DFT results

* Nowotny–Juza LiZnP, neutral antisite lithium on the zinc sublattice (Li_Zn), supercell of 24 atoms: DFT-PBEsol theoretical largest Eg near the Fermi energy 1.204 eV, theoretical HOMO-LUMO gap 0.000 eV [experimental value: undoped LiZnP (F-43m): band gap 2.04 eV (optical measurement at room temperature)]
* Pt2Si3 (P63/mmc), (0001) slab, 18.0 Å thick layer: PW91 electronic DOS in a window of about ±0.2 eV centered on the Fermi energy 0.318 states/eV per atom
* BaSrTi2O6 (P4mm), iron incorporated on the titanium sublattice (Fe_Ti) (6-fold site), 1/6 substitution: DFT-PBE a 3.960 Å, cell length c 8.076 Å, ⟨dNN⟩ (dopant site, 6-fold coordination) 1.969 Å, volume change per atom -1.114 %
* CuPt-ordered InGaP2: DFT-PBE formation energy -0.29 eV/atom
* stishovite (SiO2) (P42/mnm), neutral O vacancy, under -3.6% of biaxial strain in the (001) plane, 24-atom cell: DFT-PBE mean radial displacement of the defect's first coordination shell (positive outward) -0.088 Å, largest displacement of a host atom 0.154 Å
* Ga2AlN3 (Imm2), neutral antisite aluminum on the gallium sublattice (Al_Ga), supercell of 30 atoms: HSE06@PBE theoretical largest Eg near the Fermi energy 3.906 eV, theoretical HOMO-LUMO gap 3.906 eV [experimental value: Ga2AlN3 (alloy, P63mc): band gap 4.09 eV (film, photoluminescence peak)]
* CoMoGe2 (P21), (100) slab, 14.5 Å thick layer: DFT-PBEsol surface energy per unit area 1.82 J/m2
* L12 Ni3Pt (Pm-3m): LAK net magnetic moment μ 0.76 μB/atom [experimental value: saturation moment per atom 0.38 μB (Cu3Au type (L1_2), ordered, annealed, ordered; extrapolated to 0 K)]
* HfTiNbN3 (Imm2), neutral antisite niobium on the titanium sublattice (Nb_Ti), 30-atom supercell, referenced to the pure elements: DFT-PBEsol energy of formation 1.37 eV
* ZrSiN2F2, (010)-oriented film, about 7 Å thick, orientation given in the ordered crystal's axes, with hydrogen in place of the outermost fluorine: DFT-PBEsol IP 5.60 eV
* VSnS4 (C2/m), two-dimensional (2D) nanosheet, 2 monolayers: r2SCAN+rVV10 net magnetic moment μ 0.15 μB/atom
* In3GaS4, two-dimensional (2D) nanosheet: DFT-PBEsol (remark: doubtful) IP 6.43 eV
* La2GeBr2 (R-3m), two-dimensional (2D) nanosheet, 1-layer: r2SCAN+D3(BJ) energy of cleavage 0.20 J/m2
* SbPO4 (P21/m), two-dimensional (2D) nanosheet, 1-layer: r2SCAN+rVV10 orientationally averaged effective hole mass (harmonic average) 1.345 m0
* In2AlN3 (Cmc21), (100) slab, 5.1 Å thick layer: DFT-PBE IP 4.77 eV
* Sb2Te3 (R-3m), sheet, 1 layer: DFT-HSE06 IP 5.11 eV
* hcp Co (P63/mmc), (0001) slab, 7.9 Å thick layer: DFT-PBEsol electronic DOS in a window of about ±0.2 eV centered on the Fermi energy 0.814 states/eV per atom, spin polarisation in the vicinity of the Fermi level -62.46 %, largest local magnetic moment (spin contribution) 1.698 μB
* Ga3PAs2 (P63mc), (10-10) slab, 3.4 Å thick layer: RPBE theoretical energy gap 2.01 eV
* Mg5ZnO6 (C2/m), (100) surface, 12.8 Å film: DFT (LDA) (remark: doubtful: it includes the strain energy of another functional's geometry) surface energy per unit area 1.24 J/m2
* BiSb3Se4Te2, two-dimensional (2D) nanosheet: DFT-PBEsol IP 5.55 eV
* NbMoCr2N2 (P4mm), (110) slab, 6.4 Å thick layer: DFT-PBE (remark: doubtful) electronic DOS in a window of about ±0.2 eV centered on the Fermi energy 0.791 states/eV per atom
* FeNiB2 (P21/m): revPBE electronic DOS in a window of about ±0.2 eV centered on the Fermi energy 0.380 states/eV per atom
* PbNiI4 (C2/m), two-dimensional (2D) nanosheet, 1-layer: rev-vdW-DF2 mean nearest-neighbour (NN) spacing 2.863 Å, vertical distance between the top and bottom atoms 3.531 Å, a 4.147 Å, cell length b 7.716 Å
* InAl5N6 (P3m1), carbon incorporated on the nitrogen sublattice (C_N) (site 6 of 6), 1/24 substitution: MACE-MPA-0 (machine-learned potential) energy of substitution 2.89 eV
* Pt2In3Al (Cmmm), (010) surface, 6.3 Å film: DFT (LDA) (remark: doubtful: it includes the strain energy of another functional's geometry) surface energy per unit area 1.45 J/m2
* C15 LaRu2 (Fd-3m), neutral lanthanum vacancy defect (v_La), supercell of 24 atoms: DFT (LDA) mean radial displacement of the defect's first coordination shell (positive outward) -0.094 Å, largest displacement of a host atom 0.217 Å
* Si3GeC4 (P-43m): DFT-PBE static relative permittivity 10.6
* PtAg3 (Pm-3m), (111) surface, 6.9 Å film: DFT-PBEsol (remark: doubtful) electronic DOS in a window of about ±0.2 eV centered on the Fermi energy 0.262 states/eV per atom
* MgSiO3 (C2/m), nitrogen incorporated on the oxygen sublattice (N_O) (site 2 of 3), 1/18 substitution: revPBE net spin magnetisation per cell 1 μB, largest local magnetic moment (spin contribution) 0.674 μB
* Ba4Zr2HfTiO12 (I4mm): DFT-PBEsol mixing enthalpy with respect to P4mm Ba2ZrTiO6 and P4mm Ba2ZrHfO6 8.323 meV per atom
* Fe (Fm-3m), (001) slab, 5.1 Å thick layer: DFT-PBEsol (remark: doubtful) surface energy per unit area 3.91 J/m2 [experimental value: Fe (δ, Im-3m): mean surface energy 2.22 J/m² (high temperature, printed temperature unit doubtful)]
* InVO3 (R-3): DFT-PBEsol static relative permittivity 5.8